## Y3CuSnSeS6 in P1, #1, closely spaced impurity pair
HSE06 hybrid DFT results
calculated width of the largest electronic gap close to E_F: 2.533 eV
calculated highest occupied to lowest unoccupied eigenvalue gap: 2.533 eV
energy change ΔE on forming the pair from isolated defects: -0.147 eV

## ordered Ga0.5Al0.5As in P3m1, #156, Cd incorporated on the Ga sublattice (Cd_Ga) (site 1 of 3), 1 out of 12
HSE06 hybrid DFT results
remark: doubtful
calculated width of the largest electronic gap close to E_F: 1.398 eV
total spin moment m_s of the cell: 0.000 μ_B
maximum site-projected spin moment: 0.000 μ_B

## W2MoSe2Te4 in P-6m2, neutral Mo-on-W antisite, 36-atom cell
HSE06 hybrid DFT results
calculated width of the largest electronic gap close to E_F: 0.386 eV
calculated highest occupied to lowest unoccupied eigenvalue gap: 0.386 eV

## γ-Sr2GeSe4, Bi incorporated on the Se sublattice (Bi_Se) (3-fold site), 1 out of 16
HSE06 hybrid DFT results
calculated width of the largest electronic gap close to E_F: 0.992 eV
calculated highest occupied to lowest unoccupied eigenvalue gap: 0.992 eV
total spin moment m_s of the cell: 1 μ_B
maximum site-projected spin moment: 0.314 μ_B
measured: undoped Sr2GeSe4 (Ama2): band gap = 2.0 eV (optical)

## Lu2O2S in P-3m1, neutral O vacancy, 30-atom cell
HSE06 hybrid DFT results
calculated width of the largest electronic gap close to E_F: 2.042 eV
calculated highest occupied to lowest unoccupied eigenvalue gap: 1.868 eV
measured: undoped Lu2O2S (P-3m1): band gap = 4.48 eV (powder, diffuse reflectance)

## Sn2InSbTe5 in P21
r2SCAN+rVV10 results
calculated width of the largest electronic gap close to E_F: 0.829 eV
calculated highest occupied to lowest unoccupied eigenvalue gap: 0.829 eV

## InGaBAs3 in P1, #1, neutral In-on-Ga antisite defect (In_Ga) (site 1 of 2), 24-atom simulation cell
r2SCAN meta-GGA results
calculated width of the largest electronic gap close to E_F: 0.216 eV
calculated highest occupied to lowest unoccupied eigenvalue gap: 0.216 eV

## Cd2HgZn3Se6 in P3m1, #156, neutral native Zn interstitial (Zn_i), 36-atom simulation cell
HSE06 hybrid DFT results
calculated width of the largest electronic gap close to E_F: 0.473 eV
calculated highest occupied to lowest unoccupied eigenvalue gap: 0.473 eV

## akimotoite (MgSiO3) in R-3, Zr substituting for Mg, 1 in 8
HSE06 hybrid DFT results
calculated width of the largest electronic gap close to E_F: 5.871 eV
calculated highest occupied to lowest unoccupied eigenvalue gap: 1.570 eV
total spin moment m_s of the cell: 2 μ_B
maximum site-projected spin moment: 0.943 μ_B
measured: undoped MgSiO3 (enstatite, Pbca): band gap = 8.8 eV (300 K, normal-incidence specular reflectance)

## ordered Mg0.125Cd0.875S in P3m1, #156
PBEsol+D3(BJ) results
calculated width of the largest electronic gap close to E_F: 1.251 eV
calculated highest occupied to lowest unoccupied eigenvalue gap: 1.251 eV

## SiO2 in P6322, Mg substituting for Si, 8.33% Mg
HSE12s results
calculated width of the largest electronic gap close to E_F: 5.668 eV
calculated highest occupied to lowest unoccupied eigenvalue gap: 0.618 eV
total spin moment m_s of the cell: 2 μ_B
maximum site-projected spin moment: 0.487 μ_B
measured: undoped SiO2 (phase not stated): band gap = 9.0 eV (300 K)

## ordered PbHf0.5Ti0.5O3 in P-1, #2, N incorporated on the O sublattice (N_O) (site 6 of 6), 1 out of 24
HSE06 hybrid DFT results
calculated width of the largest electronic gap close to E_F: 1.876 eV
calculated highest occupied to lowest unoccupied eigenvalue gap: 1.876 eV
total spin moment m_s of the cell: 1 μ_B
maximum site-projected spin moment: 0.697 μ_B

## Zn4P6N12O in I-43m, #217, As incorporated on the P sublattice (As_P), 1 out of 12
DD-r2SCANH results
calculated width of the largest electronic gap close to E_F: 5.414 eV
calculated highest occupied to lowest unoccupied eigenvalue gap: 5.414 eV

## Sr8Bi4OF2 in I4/mmm, Ge substituting for Bi (14-fold site), 1 in 8
r2SCAN+D3(BJ) results
remark: doubtful: the moment doesn't fit the electron count, so bands are partly filled on this k-mesh
calculated width of the largest electronic gap close to E_F: 0.849 eV
calculated highest occupied to lowest unoccupied eigenvalue gap: 0.000 eV

## niobium oxide tribromide in P-421m, #113
HSE06+D3(BJ) results
calculated width of the largest electronic gap close to E_F: 3.001 eV
calculated highest occupied to lowest unoccupied eigenvalue gap: 3.001 eV

## AgCd2GaSe4 in I-42m, #121, Al incorporated on the Ga sublattice (Al_Ga), 1 out of 5
HSE06 hybrid DFT results
calculated width of the largest electronic gap close to E_F: 1.577 eV
calculated highest occupied to lowest unoccupied eigenvalue gap: 1.577 eV
measured: undoped AgCd2GaSe4 (phase not stated): band gap = 1.74 eV (77 K, approximate value)

## trilead tetraoxide in Pbam, #55
HSE12s results
calculated width of the largest electronic gap close to E_F: 2.102 eV
calculated highest occupied to lowest unoccupied eigenvalue gap: 2.102 eV
measured: Pb3O4 (P42/mbc): band gap = 2.1 eV (powder, optical)

## zinc-blende mercury(II) sulfide
HISS results
calculated width of the largest electronic gap close to E_F: 0.817 eV
calculated highest occupied to lowest unoccupied eigenvalue gap: 0.817 eV
measured: HgS (F-43m): optical gap = 0.54 eV (film, absorption edge from transmission and reflection)

## AgH4WNS4 in I-4, Ge substituting for N, 1 in 4
HSE06+D3(BJ) results
calculated width of the largest electronic gap close to E_F: 2.545 eV
calculated highest occupied to lowest unoccupied eigenvalue gap: 0.000 eV

## LiSnBr3, neutral Sn vacancy (V_Sn) in a sheet, 20-atom simulation cell
HSE03 results
remark: doubtful
calculated width of the largest electronic gap close to E_F: 1.651 eV

## sodium metathioborate in R-3c, #167, Te incorporated on the S sublattice (Te_S) (2-fold site), 1 out of 24
DFT (PBEsol) results
calculated width of the largest electronic gap close to E_F: 2.278 eV
calculated highest occupied to lowest unoccupied eigenvalue gap: 2.278 eV

## ordered Ga0.75Al0.25P0.5As0.5 in Pm, #6, neutral Al-on-Ga antisite defect (Al_Ga) (site 2 of 3), 32-atom simulation cell
HSE06 hybrid DFT results
calculated width of the largest electronic gap close to E_F: 2.125 eV
calculated highest occupied to lowest unoccupied eigenvalue gap: 2.125 eV

## Cu2CdSnTe4 in I-42m, #121, Na incorporated on the Cu sublattice (Na_Cu), 1 out of 8
HSE06 hybrid DFT results
remark: doubtful
calculated width of the largest electronic gap close to E_F: 0.723 eV

## ordered PbSe0.5Te0.5 in Pmmn, #59
DFT-LDA results
calculated width of the largest electronic gap close to E_F: 0.460 eV
calculated highest occupied to lowest unoccupied eigenvalue gap: 0.460 eV
measured: PbSe0.5Te0.5 (alloy, Fm-3m): band gap = 0.3 eV (300 K, optical gap)